Calculated properties

Q: What does DFT (PBEsol) give for Ti5Nb2NiSi8 (Pm, no. 6)?
A: The volume is 14.5 Å³/atom.

Task: estimate the RPBE result for TaC (F-43m).
Answer: volume 14.3 Å³/atom
Measurements on TaC (Fm-3m) find a volume of 11.04 Å³/atom (diffraction).

Q: What does DFT (PBEsol) give for face-centered cubic niobium?
A: The volume is 18.1 Å³/atom.
Measurements on Nb (Im-3m) find a volume of 18.07 Å³/atom (diffraction).

Task: estimate the GFN1-xTB (tight binding) result for AlB3N4 (P3m1, no. 156) ((11-20) biaxial strain, ε = +1%).
Answer: volume 7.4 Å³/atom

Task: estimate the DFT (PBEsol) result for ordered CdS0.5Se0.5 (P3m1, no. 156) ((0001) biaxial strain, ε = +2.25%).
Answer: volume 27.1 Å³/atom

Q: What does DFT (PBE) give for ordered Sc0.8Al0.2N (I4/mmm, no. 139) (-1% [100] uniaxial strain)?
A: The volume is 10.9 Å³/atom.

Task: estimate the revPBE result for GaAl6P7 (R3m, no. 160) (+2% [1-100] uniaxial strain).
Answer: volume 21.5 Å³/atom

Q: What does rigid-ion Morse (force field) give for α-Fe2O3 (R-3c) (+1.5% biaxial strain in the (0001) plane)?
A: The volume is 9.7 Å³/atom.
Measurements on unstrained Fe2O3 (R-3c) find a volume of 10.04 Å³/atom (diffraction).

Q: What does PET-MAD-S 1.6 (machine-learned potential) give for Ga2AlAs2P (I-4m2, no. 119)?
A: The volume is 22.0 Å³/atom.

Q: What does DFT (PBE) give for ZnSiPBi (R3m) (at 1 GPa)?
A: The volume is 24.7 Å³/atom.

Q: What does DFT (PBEsol) give for ordered Ta0.25Nb0.75N (P-6m2, no. 187) (-1.5% [0001] uniaxial strain)?
A: The volume is 10.5 Å³/atom.

Task: estimate the PET-OMAD-S (machine-learned potential) result for delafossite CuAlO2 (R-3m).
Answer: volume 9.9 Å³/atom
Measurements on it find a volume of 10.04 Å³/atom (diffraction).